First-principles data

At the r2SCAN level, IrAu (P-6m2, no. 187) shows a Drude plasma energy (along c) of 6.356 eV, a resistivity times mean free path, ρλ (mean over directions) of 6.618 10⁻¹⁶ Ω m², a resistivity times mean free path, ρλ (in the basal plane) of 6.933 10⁻¹⁶ Ω m² and a resistivity times mean free path, ρλ (along c) of 6.066 10⁻¹⁶ Ω m².

At the PBEsol level, TiNbB (P3m1, no. 156) (with the lattice vectors of TiNbC) (remark: doubtful) shows a Drude plasma energy (along c) of 2.357 eV.

According to PBEsol, Hf2CuAl (P4/mmm, no. 123) (remark: doubtful) has a Drude plasma energy (along c) of 3.318 eV and a resistivity times mean free path, ρλ (along c) of 28.45 10⁻¹⁶ Ω m².

According to PBEsol, NaTiSe2 (R-3m, no. 166) has a Drude plasma energy (along c) of 0.948 eV, a resistivity times mean free path, ρλ (mean over directions) of 21.80 10⁻¹⁶ Ω m², a resistivity times mean free path, ρλ (in the basal plane) of 15.20 10⁻¹⁶ Ω m² and a resistivity times mean free path, ρλ (along c) of 164.0 10⁻¹⁶ Ω m².

At the PBEsol level, D022 titanium trialuminide (remark: doubtful) shows a Drude plasma energy (along c) of 4.037 eV.

At the PBEsol level, NbCo2Al (P4/mmm, no. 123) (with the lattice vectors of NbRu2Al) shows a Drude plasma energy (along c) of 3.419 eV, a resistivity times mean free path, ρλ (mean over directions) of 17.65 10⁻¹⁶ Ω m², a resistivity times mean free path, ρλ (in the basal plane) of 16.05 10⁻¹⁶ Ω m² and a resistivity times mean free path, ρλ (along c) of 22.05 10⁻¹⁶ Ω m².

At the PBEsol level, Pt2Al3 (P-3m1) (+1.5% biaxial strain in the (0001) plane) (remark: doubtful) shows a Drude plasma energy (along c) of 4.354 eV.

According to r2SCAN, hafnium metal (P6/mmm, no. 191) (remark: doubtful) has a Drude plasma energy (along c) of 3.356 eV and a resistivity times mean free path, ρλ (along c) of 19.54 10⁻¹⁶ Ω m².

At the PBEsol level, NbRhCoAl (P4mm, no. 99) (remark: doubtful) shows a Drude plasma energy (along c) of 5.335 eV.

At the r2SCAN level, B1 zirconium(IV) carbide ((001)-plane biaxial strain: +0.75%) (remark: doubtful) shows a Drude plasma energy (along c) of 3.173 eV.

At the PBEsol level, Ti2In (I4/mmm, no. 139) (remark: doubtful) shows a Drude plasma energy (along c) of 3.601 eV.

At the PBEsol level, WC-type niobium(III) nitride (P-6m2, no. 187) (1.5 GPa) (remark: doubtful) shows a Drude plasma energy (along c) of 1.419 eV. Measurements on NbN (Fm-3m) find a plasma energy of 8.89 eV (film, Drude-Lorentz fit to a published dielectric function).